Ti4VCN4 (R3m) was studied in revPBE, where its density of states N(E) averaged over approximately EF ± 0.2 eV equals 0.476 states/eV per atom.
Within MACE-MPA-0 (machine-learned potential), InB3P4 (P-43m) is found to have a lowest q = 0 optical phonon frequency ν_opt (minus sign if imaginary) of 133.2 cm⁻¹.
Pt2MnGa (Fm-3m) was studied in SevenNet-0 (machine-learned potential) (remark: doubtful: the cell is unstable against strain in DFT), where its C11 equals 136.9 GPa, its C12 equals 194.9 GPa and its C44 equals -47.70 GPa.
L10 PdFe was studied in DFT (PBEsol), where its V/N equals 13.2 Å³/atom.
Within DFT (PBE), HfGeN2 (P4/mmm) is found to have a V/N of 11.9 Å³/atom.
Within DFT (PBEsol), La2FeAlO6 (P4/mmm) is found to have a density of states N(E) averaged over approximately EF ± 0.2 eV of 0.259 states/eV per atom, a spin polarization P close to the Fermi level of -58.04 % and a largest on-site spin moment of 2.201 μ_B.
Within DFT (PBEsol), VZrSe4 (Pc) (-0.8% (001) biaxial strain) is found to have a V/N of 21.1 Å³/atom.
In experiments on LiCl (Fm-3m), the formation enthalpy is -408.5 kJ/mol (compiled standard enthalpy). Within r2SCAN meta-GGA, rock-salt LiCl (Fm-3m) is found to have an E_form of -2.06 eV atom⁻¹.